crystal; space group; system; method; remark; result; experiment
AlBN2; Pmmn; -; GLLB-SC; -; calculated E_g 5.76 eV; -
NbWS2Se2; Pm; -; rSCAN; doubtful: it includes the strain energy of another functional's geometry; ΔH_f -0.87 eV atom⁻¹; -
Na3Li3P2; P3m1; -; PET-MAD-S 1.6 (machine-learned potential); -; incompressibility 30 GPa; -
HfZrN2; P4/mmm; -3% biaxial strain in the (001) plane, other dimensions held; PET-MAD-S 1.6 (machine-learned potential); -; "strain energy 43.31 meV per atom; average in-plane stress (σ_xx + σ_yy)/2 (tensile > 0) -21.25 GPa"; -
NbRu3O8; Cmmm; -1.5% uniaxial strain parallel to [100]; GFN1-xTB (tight binding); doubtful: it relaxed to a cell whose proportions differ from the given one's by over 8%; mean atomic volume 10.6 Å^3/atom; -
zinc-blende GaN; F-43m; -; PBEsol; -; average electronic part of the relative permittivity 5.936; electronic permittivity 5.35 (zinc blende, single crystal, 300 K)
CaHfV2O8; I-4m2; -; PBE+U; -; largest local spin magnetic moment μ_spin 0.000 Bohr magnetons; -
MgZnHgTe3; Imm2; -; PBEsol; -; hole effective mass m_h* harmonically averaged over directions 0.164 m0; -
WMo; R-3m; at 6 GPa; WC; doubtful: the k-mesh, or the interpolation on it, may be too coarse; "DOS within ~0.2 eV of E_F 0.772 states/eV per atom; mean magnitude of the group velocity on the Fermi surface 6.865 10⁵ m/s"; -
CO2 (carbon dioxide); P6222; -; PBEsol+D3; -; mean atomic volume 8.1 Å^3/atom; CO2 (Pa-3): volume 14.82 Å³/atom (150 K, diffraction)
SnGeSiO6; P2; -; PBEsol; doubtful: it includes the strain energy of another functional's geometry; ΔH_f -1.86 eV atom⁻¹; -
39R-SiC; R3m; +2.25% uniaxial strain along [0001]; r2SCAN+rVV10; -; calculated minimum direct band gap 3.323 eV; unstrained SiC (3C, F-43m): smallest direct gap 6.0 eV (298 K)
YBi2; Cmce; -; LAK; -; mean atomic volume 32.5 Å^3/atom; -
NbTiSi4; F222; at a pressure of 2.5 GPa; vdW-DF2; -; mean atomic volume 15.2 Å^3/atom; -
Mg3CrAu10Hg2; Pmm2; -; PBE; -; calculated band gap on the k-point mesh, which may exceed the true gap (0 if below 0.1 eV) 0.00 eV; -
GeSi5N8; I-4; +3% biaxial strain in the (001) plane, other dimensions held; GFN1-xTB (tight binding); doubtful; hole effective mass m_h* harmonically averaged over directions 2.732 m0; -